{"compound": "Ga₂MoO₆", "space_group": "P4₂/mnm", "method": "r2SCAN+U+rVV10, harmonic", "lowest ω_opt(Γ) (r2SCAN+U, < 0 if imaginary) [cm⁻¹]": 45, "ω_max(Γ) (r2SCAN+U, no LO-TO splitting) [cm⁻¹]": 850, "minimum phonon frequency over cell-doubling q-points calculated with r2SCAN+U (negative values indicate imaginary modes) [cm⁻¹]": 38, "largest imaginary phonon frequency (r2SCAN+U, reported as negative, 0 if none) [cm⁻¹]": 0, "maximum phonon frequency (r2SCAN+U) [cm⁻¹]": 853, "average phonon frequency (r2SCAN+U) [cm⁻¹]": 387}
{"compound": "alpha-Sr₂VO₄", "space_group": "I4/mmm", "method": "harmonic phonons (r2SCAN+U, with PBEsol+U's Born charges)", "lowest ω_opt(Γ) (r2SCAN+U, < 0 if imaginary) [cm⁻¹]": 121, "ω_max(Γ) (r2SCAN+U, no LO-TO splitting) [cm⁻¹]": 594, "minimum phonon frequency over cell-doubling q-points calculated with r2SCAN+U (negative values indicate imaginary modes) [cm⁻¹]": 65, "largest imaginary phonon frequency (r2SCAN+U, reported as negative, 0 if none) [cm⁻¹]": 0, "maximum phonon frequency (r2SCAN+U) [cm⁻¹]": 777, "average phonon frequency (r2SCAN+U) [cm⁻¹]": 301, "experimental value": "highest zone-centre phonon = 605 cm⁻¹ (polycrystal, 280 K, Lorentz fit to infrared reflectivity)"}